Simulation summary

Formula & Symmetry & experiment & Theory & Remark & Mean atomic volume [Å³ per atom] \\
\hline
tetragonal BaTeS$_2$ & P4mm & - & DFT (r2SCAN) & - & 28.5 \\
orthorhombic TiPt$_5$ & Cmmm & - & PET-MAD-S 1.6 (machine-learned potential) & - & 15.2 \\
monoclinic Co$_2$Pt$_2$Ni$_5$ & C2/m & - & DFT (r2SCAN) & - & 11.8 \\
trigonal SrInAlGe$_2$ & P3m1 & - & DFT-PBEsol & - & 24.4 \\
orthorhombic MgSeO$_3$ & Pnma & - & MACE-MPA-0 (machine-learned potential) & - & 11.9 \\
orthorhombic MgHgTe$_2$ & Pmn2$_1$ & - & PET-MAD-S 1.6 (machine-learned potential) & - & 34.6 \\
orthorhombic Ge$_3$Sn$_2$C$_3$ & Fmm2 & - & PET-OMat-S+D3(BJ) (machine-learned potential) & - & 16.4 \\
cubic Y$_2$ZnIn & Fm$\bar{3}$m & - & r²SCAN+SOC & - & 24.7 \\
tetragonal TiTa$_2$ & I4/mmm & - & DFT-PBEsol & - & 17.2 \\
monoclinic Ca$_4$Bi$_2$AsPO$_{12}$ & Cm & - & OFR2 & - & 14.2 \\
orthorhombic RuN$_2$ & Pnnm & - & hybrid DFT (HSE06) & - & 8.8 \\
tetragonal Sr$_2$MnTeO$_6$ & I4/m & - & r²SCAN+rVV10 & not the ground state & 12.8 \\
HfZrZn4 & Immm & - & PET-OMAD-S (machine-learned potential) & - & 16.3 \\
monoclinic LuS$_2$ & P2$_1$/c & - & SevenNet-0 (machine-learned potential) & - & 19.2 \\
tetragonal Pt$_4$AgCu$_5$ & P4/mmm & - & DFT-PBEsol & - & 13.4 \\
monoclinic Rh$_3$ReAs$_4$ & Pm & - & PET-OMat-S (machine-learned potential) & - & 15.9 \\
Pb7GaSn & P312 & - & OFR2 & - & 28.6 \\
monoclinic AgCuAl & P2$_1$/m & - & EAM (force field) & - & 15.5 \\
galena (PbS) & - & volume 25.98 Å³/atom (200 K, diffraction) & PET-OMat-S (machine-learned potential) & - & 27.0 \\
monoclinic K$_2$SCl$_6$ & C2/m & - & DFT-PBEsol & - & 24.9 \\
tetragonal Ba$_4$Mg$_5$La & P4/mmm & - & SevenNet-0 (machine-learned potential) & - & 39.4 \\
tetragonal MnCuIn$_2$ & P4/mmm & - & DFT (r2SCAN) & - & 17.5 \\
rhombohedral Mg$_3$TiRh$_4$ & R$\bar{3}$m & - & DFT-PBEsol & - & 14.5 \\
cubic Pd$_4$Mg$_3$Al & Im$\bar{3}$m & - & DFT-PBEsol & - & 15.1 \\
monoclinic Fe$_2$Pd$_8$Sb & C2/m & - & DFT (r2SCAN) & - & 15.1 \\
Ta2WAl & P4/mmm & - & DFT (r2SCAN) & - & 16.8 \\
tetragonal SrScPd$_2$Al & I$\bar{4}$m2 & - & r²SCAN+D3(BJ)-ATM & - & 21.5 \\
NaBiW2O8 & C2/m & - & DFT-PBEsol & - & 13.2 \\
BaSrZnBi2 & Cmc21 & - & DFT-PBEsol & - & 34.4 \\
MgScPt6 & P4/mmm & - & DFT-PBEsol & - & 15.2 \\
ScZr3Sb2P2 & Cm & - & DFT-PBEsol & - & 20.7 \\
FeMnPtPd2Ni3 & Pm & - & hybrid DFT (HSE06) & doubtful: the cell isn't fully relaxed & 13.8 \\